compound; space group; system; theory; remark; net magnetic moment [μB/atom]; lab value
cadmium thiochromite thiospinel; -; -; DFT-LDA; -; 0.86; saturation moment per atom 0.793 μB (spinel, single crystal, 4.2 K, vapor transport grown)
CrCuP2O7; C2; -; r²SCAN; -; 0.27; -
V3MnLi2O8; P6_3mc; +1.5% [1-100]/[0001] shear strain; GGA-PBE; -; 0.57; -
TaCo6GeSi; P-6; -; DFT-LDA; -; 0.17; -
VTiCl6; P-31m; -; PBE+D3(BJ); -; 0.25; -
CuCrS2 (copper chromium disulfide); R3m; -; HSE; -; 0.75; -
Fe2BaP2I2; Immm; ε_[100] = -0.5%, uniaxial; GGA-PBEsol; -; 0.34; -
hexagonal gadolinium(III) oxide; P-3m1; ε_[1-100] = -3%, uniaxial; HSE06+D3(BJ); -; 2.80; -
In2Co9Au; Cmmm; pressurized to 6 GPa; optB88-vdW; -; 1.09; -
ReTi2WS8; P-6m2; (0001) biaxial strain, ε = -0.8%; GGA-PBE; doubtful: the cells may be in different spin or electronic states, so their differences needn't come from the stated change; 0.00; -
Sn7CuO8; Cm; -; vdW-DF-C09; doubtful: the run may have ended in a false, metastable or unconverged electronic or spin state; 0.00; -
hexagonal Laves phase Fe2Hf; -; -; GGA-PBE; -; 1.01; Fe2Hf (MgCu2 type, Fd-3m): saturation moment per atom 0.973 μB
GdRb3O3; I-43m; -; PBE+U; -; 1.00; -
RbNiF3 (rubidium nickel trifluoride); Pm-3m; -; mBJ; -; 0.00; RbNiF3 (P63/mmc): net moment 0.151 μB/atom (at 4.2 K, from the saturation magnetisation, on a single crystal)
Ba2CaOsO6; Fm-3m; at 3 GPa; TPSS; -; 0.20; -
AgMn2O4; Fd-3m; -; r²SCAN; -; 1.00; -
CrMoC2; R-3m; -; r2SCAN+rVV10; -; 0.46; -
PdNi; R-3m; -; GGA-PBE; -; 0.52; -
CoAgAl2; P4/mmm; on the lattice of CoCuAl2; GGA-PBEsol; doubtful; 0.11; -
FePt; I4_1/amd; -; DFT-LDA; -; 1.60; FePt (P4/mmm): saturation moment per atom 1.7 μB (magnetization)
ThFe2; Fd-3m; at 12 GPa; LDA (VWN); -; 0.88; -
VWS3Se; P3m1; uniaxially strained by +3% along [11-20], zero transverse strain; DFT-LDA; -; 0.12; -
NiPtFe2; Cmmm; -; GGA-PBE; -; 1.63; -
FeCu2SiTe4; Fmm2; (001) biaxial strain, ε = +1.6%; GGA-PBEsol; -; 0.00; -
SnVS4; P2/m; -; PBE+D3(BJ); -; 0.12; -
Al6Cu6Gd; Immm; -; PBE+U; -; 0.00; -
Pb2V; P6_222; -; optB86b-vdW; -; 0.38; -
CoAgGa; P3m1; spins ferromagnetic; rSCAN; -; 0.54; -
CoFeVGe; F-43m; ε_[111] = -0.75%, uniaxial; DFT-LDA; -; 0.48; unstrained CoFeVGe (alloy, Im-3m): saturation moment per atom 0.4481 μB (100 K, magnetization isotherm to 3 T)
SnVS2Se2; P3m1; ε_biax = +1.6% in the (0001) plane, all other strains zero; rev-vdW-DF2; -; 0.17; -
Sn2Mn3V3; Pm; ε_[010] = +1%, uniaxial; DFT-LDA; -; 0.35; -
MnZn3; R-3m; -; DFT-LDA; not the ground state; 0.37; -